* ordered TiSi0.5Ge0.5 (space group C2/m, monoclinic), neutral Si on the Ti site, 28-atom supercell: r2SCAN meta-GGA mean density of states in a window of roughly ±0.4 eV centred on E_F 0.543 states/eV per atom
* Cd2Mg3ZnO6 (space group P1): r2SCAN meta-GGA average distance d_avg from Mg to the 4 nearest atoms 1.986 angstrom
* zinc metasilicate (space group C2/m, monoclinic): DFT (PBEsol) atomic volume 9.5 Å³ per atom; vs measured: ZnSiO3 (C2/c): volume = 11.05 Å³/atom (diffraction)
* Zn2CdS2Se(100) slab (space group I-4m2, tetragonal), 4.0 Å thick film: PBEsol+D3(BJ) electron affinity (EA) 3.60 eV
* ZrTiO4 (space group I-4m2), (100) surface, 7.8 Å film: HSEsol electron affinity (EA) 3.43 eV
* delafossite CuAlO2 (space group R-3m): DFT (PBEsol) maximum zone-centre vibrational frequency of the computational cell 752.4 cm⁻¹
* zincblende Si0.5Ge0.5: revPBE atomic volume 22.8 Å³ per atom
* plumbous oxide, nanosheet: DFT (PBE) ionization potential 4.52 eV
* In3GaSe4 (space group P3m1): PET-OMat-S+D3(BJ) (machine-learned potential) G_VRH 13.46 GPa, E_Hill 34.78 GPa, elastic stiffness constant C11 65.89 GPa, elastic stiffness constant C12 23.00 GPa, elastic stiffness constant C13 12.08 GPa, elastic stiffness constant C33 37.60 GPa
* HfTi3O8 (space group Immm), neutral Ti vacancy (site 2 of 2), 36-atom cell: HSE06 hybrid DFT calculated ε(lowest unoccupied) − ε(highest occupied) 0.000 eV
* BaSeS (space group Cc, monoclinic): DFT (PBEsol) (remark: without LO-TO splitting) highest-frequency Γ mode without LO–TO splitting 329 cm⁻¹
* PtSnS2Se2 (space group C2/m, monoclinic), nanosheet, 2-layer slab: PBE+D3(BJ) mean nearest-neighbour distance 2.483 angstrom, thickness between the outermost atoms 8.853 angstrom, avg. interlayer spacing 5.700 angstrom
* cubic SrF2 (space group Fm-3m), (111) surface, 16.6 Å film: rSCAN electron affinity (EA) 0.96 eV
* PtTiSi (space group F-43m, cubic): DFT (PBEsol) birefringence (n_e − n_o) 0.000
* Fe2BiTiO6 (space group R3, rhombohedral): r2SCAN meta-GGA (remark: not the ground state) net spin moment 0.90 μB per atom
* Zr5Al2C3 (space group C2/m), neutral C vacancy (site 2 of 2), 30-atom cell, from the pure elements: DFT (PBE) (remark: doubtful: it includes the strain energy of another functional's geometry) formation energy E_f 3.07 eV
* CdSiCTe(11-20) slab (space group R3m, rhombohedral), 7.8 Å thick film: DFT-LDA calculated bandgap energy 0.67 eV
* AlTlS2 (space group P63/mmc): B3LYP calculated max. energy gap near E_F 1.124 eV, calculated ε(lowest unoccupied) − ε(highest occupied) 1.124 eV
* ordered MgSi0.5Ge0.5N2 (space group Pc, monoclinic): SevenNet-l3i5+D3(BJ) (machine-learned potential) ΔE_f -1.03 eV atom⁻¹
* Ta3Ge2Si4 (space group C222), (001) surface, 13.3 Å film: DFT (PBE) work function φ 4.27 eV
* VBiC2 (space group P6_3mc, hexagonal), nanosheet, 3-layer slab: DFT-LDA (remark: doubtful) work function φ 6.07 eV
* CoFeO4 (space group P2/m, monoclinic), nanosheet, 2-layer slab: PBE+D3(BJ) work function φ 7.51 eV
* Fe2P-type dipalladium silicide: DFT (PBEsol) atomic volume 13.9 Å³ per atom; vs measured: volume = 13.94 Å³/atom (diffraction)
* WTaSe2Te2 (space group P3m1, trigonal), N-for-Se substitution (next to 3 W), biaxial ε_∥ = +2% on (0001), 12.5% N: rev-vdW-DF2 mean density of states in a window of roughly ±0.4 eV centred on E_F 0.446 states/eV per atom
* Ti3Zn2O8(0001) slab (space group R-3m, rhombohedral), 9.4 Å thick film: SevenNet-0 (machine-learned potential) surface energy 0.26 J/m²
* diamond cubic Si (space group Fd-3m): Tersoff (force field) G_VRH 51.67 GPa, E_Hill 131.8 GPa, elastic stiffness constant C11 142.5 GPa, elastic stiffness constant C12 75.38 GPa, elastic stiffness constant C44 69.01 GPa, isotropic Poisson ratio (VRH) 0.275; vs measured: shear modulus = 66.7 GPa (298 K, Voigt-Reuss-Hill average), Young's modulus = 179 GPa (diamond cubic, 298 K), C11 = 165.6 GPa (cubic, single crystal), C12 = 64 GPa (single crystal, 300 K), C44 = 79 GPa (298 K), Poisson's ratio = 0.28 (diamond cubic, 300 K, (100) orientation)
* ordered TlAlPSb0.25As0.75 (space group P3m1, trigonal): DFT (PBEsol) ΔH_mix relative to TlAlPAs (P3m1) and TlAlPSb (P3m1) 5.147 meV/atom
* WSeTe (space group P63mc): rev-vdW-DF2 effective mass of electrons 0.46 mₑ
* FeB-type TiSi (space group Pnma), (100) surface, 9.7 Å film: DFT (PBEsol) mean nearest-neighbour distance 2.442 angstrom, film thickness (nucleus to nucleus) 8.072 angstrom, shortest interatomic distance 2.368 angstrom
* Cs3Sb2I9 (space group P-3m1): r2SCAN meta-GGA lattice parameter a 8.536 angstrom, unit-cell parameter c 10.51 angstrom, density 4.470 g/cm3, mean nearest-neighbour distance 3.241 angstrom, average distance d_avg from Sb to the 6 nearest atoms 3.025 angstrom; vs measured: a = 8.407, c = 10.399 Å (layered polymorph, 300 K, powder XRD)
* AlTlNi6N2 (space group P4/mmm, tetragonal), Zn-for-Ni substitution (12-fold site), doped with 16.7% zinc: DFT (PBEsol) mean density of states in a window of roughly ±0.4 eV centred on E_F 0.594 states/eV per atom
* AlGaO3 (space group R3c, rhombohedral), neutral interstitial Li, 40-atom supercell: mBJ calculated max. energy gap near E_F 5.720 eV, calculated ε(lowest unoccupied) − ε(highest occupied) 0.000 eV; vs measured: AlGaO3 (alloy, R-3c): band gap = 6.45 eV (film, XPS energy-loss onset)